First-principles data

[GFN1-xTB (tight binding)] ordered In₀.₆Al₀.₄P₀.₈As₀.₂ (space group R3m, no. 160) (remark: without LO-TO splitting): ω_max(Γ) = 420 1/cm
[r2SCAN meta-GGA] Ca₂Sr₆N₄Se (space group R3m, no. 160), +1.6% biaxial strain parallel to (0001), zero out-of-plane strain: calculated smallest valence-to-conduction band gap at the same k-point = 0.546 eV
[HSE06 hybrid DFT] TiLaSiGe₂ (space group I-4m2, no. 119) (remark: doubtful: it includes the strain energy of another functional's geometry): heat of formation = -0.54 eV atom⁻¹
[G0W0+BSE] thortveitite-type calcium pyroarsenate (space group C2/m, no. 12): binding energy Eb of the lowest-energy direct exciton = 1.391 eV, E_opt (first bright exciton) = 5.929 eV, refractive index at 589 nm including excitonic effects = 1.686
[r²SCAN+rVV10] ordered Ga₀.₆Al₀.₄P₀.₆As₀.₄ (space group R3m, no. 160): cell volume per atom = 21.2 Å³/atom
[r²SCAN+D3(BJ)] ordered YInSe₁.₅S₁.₅ (space group P1, no. 1) (remark: doubtful): harmonic average of the effective mass of holes over crystal directions = 0.957 m₀
[DFT (PBEsol)] AsAt₃ (space group R-3, no. 148), P = 6 GPa: calculated E_gap = 1.09 eV
[r2SCAN meta-GGA] AlAs (aluminum arsenide), +1.5% uniaxial deformation along [110]: calculated E_gap = 1.72 eV; vs expt.: unstrained AlAs (zinc blende, F-43m): band gap = 2.15 eV (300 K, indirect)
[r2SCAN meta-GGA] Cs2KRbPt2C4 (space group Cm), -3% biaxial strain in the (010) plane, other dimensions held: lowest optical phonon frequency at Γ (imaginary shown as negative) = -25.09 1/cm
[HSE06 hybrid DFT] Y₂Se₃ (yttrium(III) selenide) (space group R-3c, no. 167), in the Sc₂Se₃ lattice: calculated E_gap = 2.57 eV
[MACE-MPA-0 (machine-learned potential)] PbK₂SeSO₈ (space group R3m, no. 160): cell volume per atom = 15.7 Å³/atom
[DFT (PBEsol)] Pb3SiO8 (space group Cmmm) (remark: without LO-TO splitting): ω_max(Γ) = 694 1/cm
[PET-OMat-S (machine-learned potential)] In₄ZnSb₄S (space group R3m, no. 160): cell volume per atom = 33.7 Å³/atom
[r²SCAN+rVV10] CuF3 (space group C2/m), -2.4% biaxial strain in the (001) plane: cell volume per atom = 11.4 Å³/atom
[MACE-MPA-0 (machine-learned potential)] HfSnSi₂O₇ (space group C2, no. 5): Voigt–Reuss–Hill shear modulus = 61.12 GPa, Hill-averaged Young's modulus = 157.7 GPa, highest Gamma-point phonon wavenumber of the calculated cell = 963.5 1/cm, Poisson's ratio νH in the Hill approximation = 0.290, polycrystalline P-wave velocity = 6.208 km/s, S-wave velocity of the polycrystalline material = 3.377 km/s
[HSE06 hybrid DFT] B7N4As3 (space group I-4m2): calculated smallest valence-to-conduction band gap at the same k-point = 0.830 eV
[DFT-LDA] CaLaAuCu intermetallic (space group F-43m, no. 216): lowest optical phonon frequency at Γ (imaginary shown as negative) = 58.39 1/cm
[DFT (PBEsol)] CsInS2 (space group I4/mcm): calculated smallest valence-to-conduction band gap at the same k-point = 2.125 eV
[r2SCAN meta-GGA] MgBa₂Se₂I₂ (space group I4/mmm, no. 139), in the Ba₂MgS₂I₂ lattice: static dielectric constant κ = 14.5
[GW (G₀W₀@HSE06)] Rb₂CuAuC₄ (rubidium copper gold carbide) (space group Pmmm, no. 47): calculated E_gap = 3.78 eV
[r2SCAN meta-GGA] WPt₂Ni intermetallic (space group I-4m2, no. 119), in the TaPt₂Ni lattice: mean nearest-neighbour distance = 2.709 angstrom, average distance from the W site to its 12 nearest neighbors = 2.739 angstrom
[rVV10] Hf₂TiSe₆ (hafnium titanium selenide) (space group P-3m1, no. 164), in the Hf₂TiS₆ lattice: lowest optical phonon frequency at Γ (imaginary shown as negative) = 31.80 1/cm
[DFT (PBEsol)] ordered In₀.₄Ga₀.₂Al₀.₄As (space group I-4m2, no. 119) (remark: without LO-TO splitting): ω_max(Γ) = 364 1/cm
[revTPSS] CaTiIr2Ge (space group I-4m2): heat of formation = -0.60 eV atom⁻¹
[M06-SX] TiPdNiGa intermetallic (space group F-43m, no. 216): cell volume per atom = 13.8 Å³/atom
[MACE-MPA-0 (machine-learned potential)] MoGeAs (space group P4/nmm): heat of formation = -0.09 eV atom⁻¹
[HSE06 hybrid DFT] MgLaCu intermetallic (space group P4/nmm, no. 129): calculated E_gap = 0.00 eV
[optPBE-vdW] SnPb₅Te₆ (tin lead telluride) (space group P-31m, no. 162): cell volume per atom = 36.1 Å³/atom
[SevenNet-l3i5 (machine-learned potential)] RhCu₂Al₄ intermetallic (space group R-3m, no. 166): Voigt–Reuss–Hill shear modulus = 26.27 GPa, Hill-averaged Young's modulus = 73.27 GPa, elastic stiffness c11 = 164.5 GPa, elastic stiffness c12 = 109.1 GPa, elastic stiffness c13 = 72.82 GPa, elastic stiffness c33 = 205.3 GPa
[PET-OMAD-S+D3(BJ) (machine-learned potential)] GeS2 (space group Ibam) (remark: doubtful: it relaxed to a cell whose proportions differ from the given one's by over 8%): cell volume per atom = 23.3 Å³/atom; vs expt.: GeS2 (I-42d): volume = 22.88 Å³/atom (diffraction)
[HSE06 hybrid DFT] Pt2Mo-type Ni₂V, +1% uniaxial deformation along [001]: calculated E_gap = 0.00 eV
[MACE-MPA-0 (machine-learned potential)] Ta₂Ni intermetallic (space group P4/nmm, no. 129): cell volume per atom = 15.7 Å³/atom; vs expt.: Ta2Ni (I4/mcm): volume = 15.69 Å³/atom (diffraction)